DFT results

Compound  Space group  Case  Functional  Result  measured
AgO₈P₂Rh  C2/m, no. 12  -  r²SCAN  volume 12.0 A^3/atom  -
FeNi₄Os  Pmmm, no. 47  -  MACE-MPA-0 (machine-learned potential)  bulk modulus K 240 GPa  -
boron selenide  P3₁21, no. 152  -  r2SCAN+rVV10  volume 21.4 A^3/atom  -
KNaSr2Cl6  R3  +2.25% uniaxial strain along [11-20]  PBEsol+D3(BJ)  calculated band gap 5.35 eV  -
GaIn₃N₃Sb  Amm2, no. 38  -  MACE-MPA-0 (machine-learned potential)  volume 18.9 A^3/atom  -
Cr₂Rh₃  I4/mmm, no. 139  applied [110]–[001] shear of +4.5%  TPSS  mean density of states in a window of roughly ±0.2 eV centred on EF 0.987 states/eV per atom  -
AlC₄Cs₂O₁₂Sc  P1̄, no. 2  -  HSE06  formation energy -2.12 eV/atom  -
ordered Cd₀.₂₅Zn₀.₇₅Se₀.₅Te₀.₅  R3m, no. 160  -  LDA  electron effective mass 0.06 m_e  -
O₄PdTc  P2₁/c, no. 14  +1.5% equibiaxial strain in (001)  MACE-MPA-0 (machine-learned potential)  volume 11.7 A^3/atom  -
ordered Rb₁.₅Na₀.₅AuSb  Pm, no. 6  -  HSE06  electron effective mass 0.31 m_e  -
Cu₄LiZr  F4̄3m, no. 216  -  mBEEF  formation energy -0.16 eV/atom  -
corundum-type titanium(III) oxide  -  -  PBEsol  volume 10.2 A^3/atom  volume 10.44 Å³/atom (diffraction)
Cs₂H₆Si  Fm3̄m, no. 225  -  r²SCAN  electron effective mass 0.44 m_e  -
ordered GaSe₀.₂S₀.₈  Immm, no. 71  -  PET-OMAD-S (machine-learned potential)  formation energy -0.42 eV/atom  -
S₃Se₂SnTeZn₅  Cm, no. 8  -  PBEsol  formation energy -0.51 eV/atom  -
Mo₂S₈TaZr  Pmm2, no. 25  -  LDA  mean density of states in a window of roughly ±0.4 eV centred on EF 0.537 states/eV per atom  -